Calculated properties

chalcopyrite LiInTe2
functional: DFT (PBE)
cell volume per atom: 34.1 A^3/atom

Ca2CdS3 (P-3m1)
functional: r2SCAN+rVV10
cell volume per atom: 21.9 A^3/atom

europium indium nitride Eu2InN (R-3m)
functional: DFT (r2SCAN)
cell volume per atom: 23.9 A^3/atom

CsAgCl2 (I4/mcm)
functional: DFT (r2SCAN)
cell volume per atom: 34.0 A^3/atom
observed: CsAgCl2 (Cmcm): volume = 29.84 Å³/atom (diffraction)

barium uranium sulfide BaUS3 (Pnma)
functional: DFT (r2SCAN)
cell volume per atom: 28.5 A^3/atom
observed: volume = 27.70 Å³/atom (100 K, diffraction)

YO(OH) (Pmn2_1)
functional: DFT (PBE)
cell volume per atom: 11.8 A^3/atom

Fe2O(AsO4) (C2/c)
functional: PBE0
cell volume per atom: 12.0 A^3/atom

sodium lithium magnesium nitride NaLiMg2N2 (P4/nmm)
functional: DFT (r2SCAN)
cell volume per atom: 12.2 A^3/atom

praseodymium neodymium nitride PrNdN2 (R-3m)
functional: r2SCAN+rVV10
cell volume per atom: 17.3 A^3/atom

As2O3 (Cc)
functional: r2SCAN+D4
cell volume per atom: 16.1 A^3/atom
observed: As2O3 (P21/c): volume = 16.34 Å³/atom (298 K, diffraction)

NaYZrS4 (Imma)
functional: DFT (r2SCAN)
cell volume per atom: 25.0 A^3/atom

PtIrO4 (I41md)
functional: DFT (r2SCAN)
cell volume per atom: 10.8 A^3/atom

potassium yttrium manganese oxide KYMn2O6 (Pmc2_1)
functional: DFT (r2SCAN)
cell volume per atom: 10.5 A^3/atom

orthorhombic GdVO3
functional: r2SCAN+U
cell volume per atom: 11.5 A^3/atom

calcium iridium silicide Ca5IrSi2 (Fmmm)
functional: DFT (r2SCAN)
cell volume per atom: 26.2 A^3/atom

lithium vanadium zinc boride LiV3Zn2B4 (Pmmm)
functional: DFT (r2SCAN)
cell volume per atom: 10.1 A^3/atom